Within r2SCAN+U, CrUO4 (chromium monouranate) (Pbcn, no. 60) is found to have a bulk modulus B0 of 194 GPa.

Within r2SCAN+rVV10, Ti5NbC5 (C2/m, no. 12) is found to have a mean atomic volume of 11.2 Å³/atom.

Within r²SCAN, NaIrO3 (Cmcm, no. 63) is found to have a magnetization M of 0.00 μB/atom.

D022 NbPd3 (I4/mmm) was studied in r²SCAN, where its proportion of the positive part of the thermal expansion coefficient α at 300 K cancelled by phonons with Grüneisen parameter γ < 0, from the r2SCAN functional equals 0.00 %, its mean linear thermal expansion coefficient at 300 K within the full quasi-harmonic approximation (r2SCAN) equals 10.5 ×10⁻⁶ K⁻¹ and its per-kelvin thermal expansion mismatch stress on a silicon wafer (using the r2SCAN expansivity) equals 2.46 MPa/K.

Within HSE06, InGeTe (R-3m) is found to have an enthalpy of formation of -0.27 eV/atom.

Within r2SCAN+rVV10, Sr3Al2O6 (tristrontium aluminate) (I4/mmm, no. 139) is found to have a mass per unit volume of 4.88 g/cc, an energy relative to the most stable decomposition products of 26 meV/atom and a crystal binding energy relative to isolated atoms of 6.00 eV/atom.

inverse spinel magnesium gallium oxide (Imma, no. 74) was studied in r²SCAN, where its mean atomic volume equals 10.1 Å³/atom.

Within r²SCAN, 4H-carborundum (P63mc, no. 186) is found to have a rigidity modulus of 204 GPa and a Young modulus of 472 GPa. In the lab, it shows a Young's modulus of 440 GPa (mixed 4H and 6H, ceramic, 1 wt% C added, 0.22 wt% O in powder, mainly 6H). In the lab, SiC (6H, P63mc) shows a shear modulus of 194 GPa (ceramic, representative of fully dense polycrystal).

Within r²SCAN, Sc3Te2S2 (C2/m, no. 12) is found to have a mass per unit volume of 4.52 g/cc, an energy relative to the most stable decomposition products of 51 meV/atom, a crystal binding energy relative to isolated atoms of 5.00 eV/atom and a DOS(EF) of 0.30 per eV per atom.

Sc5Si2Se2 (Cmce, no. 64) was studied in r²SCAN, where its enthalpy of formation equals -1.25 eV/atom.

Within HSEsol, BaMgO2 (P3121, no. 152) is found to have a calculated bandgap energy of 4.72 eV.

Within r²SCAN, Th2C2As (C2/m, no. 12) is found to have a magnetization M of 0.00 μB/atom.

Within r²SCAN, the (10-11) surface plane of Ba2CdTeO6 (R-3, no. 148) (remark: perhaps lowered by a distortion) is found to have a surface energy of 1.09 J m-2.

Within HSE06, BaCuTeF (P4/nmm, no. 129) is found to have a calculated bandgap energy of 2.01 eV. When it is measured, the band gap is 2.3 eV.

Within r²SCAN, MnFeAl2 (P4/mmm) is found to have a mean atomic volume of 13.4 Å³/atom.

Within r²SCAN, Mn4Fe2Ga3 (C2/m) is found to have a mean atomic volume of 13.1 Å³/atom.

The (110) surface plane of KU2P3O14 (Pbcn, no. 60) was studied in r²SCAN, where its surface energy equals 0.71 J m-2.

Within PBEsol, SrLaTe2 (R-3m, no. 166) is found to have a mean atomic volume of 33.9 Å³/atom.

Ba2LaBiO6 (C2/m, no. 12) was studied in r2SCAN+rVV10, where its mean atomic volume equals 16.9 Å³/atom.

Within perturbation theory (r2SCAN), Ge2TeSe (R3m, no. 160) (temperature: 900, bands: hse06, carriers: electrons, doping: 19) is found to have a high-frequency dielectric constant used as input to AMSET of 29.6.

AgMgInTe3 (Cm, no. 8) was studied in HSE06, where its calculated bandgap energy equals 1.20 eV.

Pr2Ti2O5S2 (I4/mmm, no. 139) was studied in r2SCANh, of the electrons alone, at long wavelengths, where its birefringence equals 0.015 and its refractive index (RI) equals 2.399.

Y2CuGe4O12 (P-1, no. 2) was studied in HSE06, where its calculated min. direct gap equals 4.60 eV and its calculated energy gap including spin-orbit interaction equals 4.30 eV.

CdZn3S4 (Pmn21, no. 31) (temperature: 600, bands: hse06, carriers: holes, doping: 19) was studied in phonons at Γ and the response to a field (r2SCAN), where its ε_static as supplied to AMSET equals 8.7 and its effective polar-mode energy Epo equals 40 meV.